DFT results

ZrSiS (R-3m) | DFT-r2SCAN | net magnetization: 0.00 μB/atom
Na2Au (Pnma) | DFT-r2SCAN | net magnetization: 0.00 μB/atom
CdBaSbP (#139) | r²SCAN+rVV10 | net magnetization: 0.00 μB/atom
Hf3GeO8 (#13) | DFT-r2SCAN | net magnetization: 0.00 μB/atom
PbBO2F (P21) | DFT-r2SCAN | net magnetization: 0.00 μB/atom
Al2O2Se (#36) | r²SCAN+rVV10 | net magnetization: 0.00 μB/atom
PdRuSrAs2 (#119) | DFT-r2SCAN (remark: the magnetic order is undecided) | net magnetization: 0.03 μB/atom
ZnSb2O3Cl2 (#62) | r²SCAN+rVV10 | net magnetization: 0.00 μB/atom
NaLiCdO2 (I212121) | DFT-r2SCAN | net magnetization: 0.00 μB/atom
NbZrC2 (#166) | DFT-r2SCAN | net magnetization: 0.00 μB/atom
Ag3BaSb2 (#191) | DFT-r2SCAN | net magnetization: 0.00 μB/atom
CoO (cobaltous oxide) (#194) | r²SCAN+U | net magnetization: 0.00 μB/atom
In2Mg3N4 (#164) | DFT-r2SCAN | net magnetization: 0.00 μB/atom
HT-copper cyanide (#160) | DFT-r2SCAN | net magnetization: 0.00 μB/atom
Ga3In5 (#140) | DFT-r2SCAN | net magnetization: 0.00 μB/atom
TlRbI4 (#107) | DFT-r2SCAN | net magnetization: 0.00 μB/atom
Sc15La17O48 (#2) | DFT-r2SCAN | net magnetization: 0.00 μB/atom
CaNaBO3 (#12) | DFT-r2SCAN | net magnetization: 0.00 μB/atom
Ga4B6P10O40 (#81) | DFT-r2SCAN | net magnetization: 0.00 μB/atom
InPd2Tb2 (#127) | DFT-r2SCAN (remark: 4f moments left out) | net magnetization: 0.00 μB/atom; vs experiment: saturation moment per atom 3.82 μB (in a saturating field, 2 K, magnetisation up to 14 T along the easy c axis)
Al2RuCo (#225) | DFT-PBE | net magnetization: 0.00 μB/atom
ThCaP2 (#166) | r²SCAN+rVV10 | net magnetization: 0.00 μB/atom
Pd4CuInGe (P4/mmm) | DFT-r2SCAN | net magnetization: 0.00 μB/atom
AgNaF2 (#166) | DFT-r2SCAN | net magnetization: 0.00 μB/atom